{"compound": "monoclinic InAlB₂N₄", "space_group": "Pm", "method": "LDA", "volume per atom [A^3/atom]": 8.8}
{"compound": "TaW4", "space_group": "P-1", "method": "HSE12s+SOC", "volume per atom [A^3/atom]": 16.2}
{"compound": "rhombohedral nickel(II) telluride", "space_group": "R3̄m", "method": "r2SCAN+rVV10", "volume per atom [A^3/atom]": 19.8, "measured": "NiTe (P63/mmc): volume = 18.15 Å³/atom (diffraction)"}
{"compound": "hexagonal TiIrGe", "space_group": "P6̄m2", "system": "ε_[0001] = +0.75%, uniaxial", "method": "optB88-vdW", "volume per atom [A^3/atom]": 15.4}
{"compound": "cubic La₃AlO", "space_group": "Pm3̄m", "method": "SevenNet-l3i5 (machine-learned potential)", "volume per atom [A^3/atom]": 25.6}
{"compound": "tetragonal Ta₅Fe", "space_group": "P4/mmm", "method": "HSEsol", "volume per atom [A^3/atom]": 16.7}
{"compound": "hexagonal IrRh₃", "space_group": "P6̄m2", "method": "r²SCAN", "volume per atom [A^3/atom]": 13.9}
{"compound": "hexagonal lanthanum fluorosulfide", "space_group": "P6̄m2", "method": "GGA-PBEsol", "volume per atom [A^3/atom]": 19.2, "measured": "LaSF (P4/nmm): volume = 18.96 Å³/atom (diffraction)"}
{"compound": "hcp In", "space_group": "P63/mmc", "method": "HSE", "volume per atom [A^3/atom]": 26.9, "measured": "In (I4/mmm): volume = 25.49 Å³/atom (diffraction)"}
{"compound": "tetragonal MgGa₂SnN₄", "space_group": "I4̄2m", "method": "TM", "volume per atom [A^3/atom]": 12.6}
{"compound": "orthorhombic LuPtSi", "space_group": "Pnma", "method": "GGA-PBEsol", "volume per atom [A^3/atom]": 17.4}
{"compound": "tetragonal Rb₂KTcO₄", "space_group": "I4̄", "system": "at 10 gigapascals", "method": "r²SCAN", "volume per atom [A^3/atom]": 16.4}
{"compound": "monoclinic YNbSe₄", "space_group": "C2/c", "system": "(010)-plane biaxial strain: -1%", "method": "HSE", "volume per atom [A^3/atom]": 24.4}
{"compound": "orthorhombic Na₂Pd₃Se₄", "space_group": "Fmmm", "method": "r²SCAN", "volume per atom [A^3/atom]": 23.0}
{"compound": "3R-tantalum disulfide", "system": "(0001)-plane biaxial strain: +1%", "method": "optB88-vdW", "volume per atom [A^3/atom]": 20.1, "measured": "unstrained TaS2 (Fmm2): volume = 35.06 Å³/atom (diffraction)"}
{"compound": "hexagonal Ca₂Cu₂BiAs", "space_group": "P6̄m2", "method": "HISS", "volume per atom [A^3/atom]": 22.7}
{"compound": "orthorhombic AgInAu", "space_group": "Ima2", "method": "PET-OMAD-S (machine-learned potential)", "volume per atom [A^3/atom]": 19.0}
{"compound": "triclinic CsSnSe₃", "space_group": "P1̄", "method": "PET-MAD-S 1.6+D3(BJ) (machine-learned potential)", "volume per atom [A^3/atom]": 34.5}
{"compound": "monoclinic Sr₂Ca₂Zn₂Bi₃As", "space_group": "Cm", "method": "PET-OMat-S (machine-learned potential)", "volume per atom [A^3/atom]": 30.4}
{"compound": "tetragonal Hf₂CrIn", "space_group": "P4/mmm", "system": "ε_[100] = +0.8%, uniaxial", "method": "GGA-PBEsol", "volume per atom [A^3/atom]": 18.6}
{"compound": "orthorhombic BaZnGe", "space_group": "Cmcm", "method": "PET-OMat-S (machine-learned potential)", "volume per atom [A^3/atom]": 28.4, "measured": "BaZnGe (P63/mmc): volume = 27.68 Å³/atom (diffraction)"}
{"compound": "cubic BeAlB", "space_group": "F4̄3m", "method": "AM05", "volume per atom [A^3/atom]": 10.1}
{"compound": "Cs5AuO2Te", "space_group": "P4/mmm", "method": "PET-OMat-S (machine-learned potential)", "volume per atom [A^3/atom]": 40.6}
{"compound": "tetragonal SrLa", "space_group": "P4/nmm", "method": "LDA", "volume per atom [A^3/atom]": 39.7}